Computed values

| Crystal | Space group | System | Functional | Remark | Result | measured |
|---|---|---|---|---|---|---|
| TiNb3Ga2 | - | (010) film, about 13 Å thick (on the ordered crystal's own axes) | BEEF-vdW | - | work function Φ 4.44 eV | - |
| Nb2 O8 Ti1 V1 | Cmmm | - | AM05 | doubtful: it includes the strain energy of another functional's geometry | heat of formation -2.70 eV per atom | - |
| Ga2 In2 P3 Sb1 | P1 | - | HSE | - | computed largest energy gap near the Fermi level 0.477 eV; computed occupied-unoccupied gap 0.477 eV | - |
| C6 Hf2 Nb3 Ti1 | C2/m | - | GGA-PBEsol | - | electronic density of states near the Fermi level (within about 0.4 eV) 0.306 states/eV per atom; modulus of rigidity (Hill average) 207.5 GPa; Young's modulus (Voigt–Reuss–Hill average) 501.4 GPa; isotropic Poisson ratio (VRH) 0.208; v_L (polycrystal) 7.772 km/s; shear sound speed (polycrystalline) 4.719 km/s | - |
| Ca1 Nb2 Ru3 | P4/mmm | Au at the Ru position (AuRu) (14-fold site), 1 out of 12 | HSE12s | - | electronic density of states near the Fermi level (within about 0.4 eV) 0.358 states/eV per atom | - |
| Cd1 In4 P4 Se1(11-20) slab | R3m | 4.2 Å thick layer | HSE | - | ionization energy 5.86 eV | - |
| As1 Pt1 Sr1(110) slab | I41md | 13.6 Å thick layer | TM | - | computed electronic band gap 0.00 eV | bulk As1 Pt1 Sr1 (P63/mmc): band gap 0 eV (a metal, no gap) |
| Sc2 Se3(010) slab | P21/m | 13.3 Å thick layer | GGA-PBEsol | - | electron affinity (EA) 4.58 eV | - |
| Br2 O1 Y2 | - | neutral vacant Y site (VY) (13-fold site) in a sheet, cell size N_atoms = 20 | HSE | doubtful | work function Φ 4.16 eV | - |
| Mg3Zn3S4Se2 | Cm | Sb substituting for Se (next to 2 Mg and 2 Zn), 1 in 6 | HSE | - | computed largest energy gap near the Fermi level 1.202 eV; computed occupied-unoccupied gap 1.202 eV; net magnetic moment of the simulation cell (spin only) 1 μB; largest local spin magnetic moment μ_spin 0.317 μB | - |
| C1 F2 Y2(11-20) slab | P-3m1 | 5.4 Å thick layer | r²SCAN | - | ionization energy 2.92 eV | - |
| Bi2 Ge1 Zr6 | P-62m | - | r²SCAN | - | heat of formation -0.60 eV per atom | - |
| Sb2 Te5 | - | neutral Sb on the Te site (SbTe) (4-fold site) in a sheet, cell size N_atoms = 35 | GGA-PBEsol | - | largest local spin magnetic moment μ_spin 0.099 μB | - |
| Cd5 S4 Se1 Te1 Zn1 | Pm | - | vdW-DF | - | average volume per atom 28.1 Å³/atom | - |
| Y2Ni2Cu3 | C2/m | - | GGA-PBEsol | - | electronic density of states near the Fermi level (within about 0.4 eV) 0.603 states/eV per atom | - |
| Au2 Pd6 Zr1 | C2/m | - | EAM (force field) | - | average volume per atom 16.3 Å³/atom | - |